Within PET-OMat-S (machine-learned potential), monoclinic silver plumbite (C2/c) (-2.4% equibiaxial strain in (010)) is found to have a mean atomic volume of 18.3 Å³ per atom. Experiment gives unstrained Ag2PbO2 (C2/c) a volume of 17.30 Å³/atom (diffraction).
2H-copper aluminum dioxide (8 GPa) was studied in PET-MAD-S 1.6 (machine-learned potential), where its mean atomic volume equals 9.5 Å³ per atom. Measurements on CuAlO2 (P63/mmc) at ambient pressure find a volume of 9.99 Å³/atom (diffraction).
hexagonal ZrSiC2 (P63mc) (-2.25% equibiaxial strain in (0001)) was studied in vdW-DF2, where its mean atomic volume equals 13.6 Å³ per atom.
Within SCAN+rVV10, rhombohedral ordered MgS0.5Te0.5 (R3m) is found to have a mean atomic volume of 27.4 Å³ per atom.
cubic CuCo4Zr (F-43m) was studied in DFT (PBEsol), where its mean atomic volume equals 12.2 Å³ per atom.
Within r2SCAN meta-GGA, trigonal SnTl2STe2 (P3m1) is found to have a mean atomic volume of 30.4 Å³ per atom.
SrPt3O6 (Cmmm) was studied in r2SCAN meta-GGA, where its mean atomic volume equals 12.5 Å³ per atom.
orthorhombic ordered PbMgS0.5TeSe0.5 (Amm2) was studied in Hartree-Fock+SOC (remark: doubtful: it relaxed to a cell whose proportions differ from the given one's by over 8%), where its mean atomic volume equals 34.2 Å³ per atom.
Within PET-OMAD-S (machine-learned potential), cubic Si3As4 (P-43m) is found to have a mean atomic volume of 21.1 Å³ per atom.
Within PET-OMat-S (machine-learned potential), hexagonal Al3PdY3Si2 (P-62m) is found to have a mean atomic volume of 19.5 Å³ per atom.
tetragonal CuFr5O2S (P4/mmm) was studied in r2SCAN meta-GGA, where its mean atomic volume equals 38.0 Å³ per atom.
trigonal Sn3Se4Te2 (P-3m1) was studied in DFT-LDA, where its mean atomic volume equals 26.2 Å³ per atom.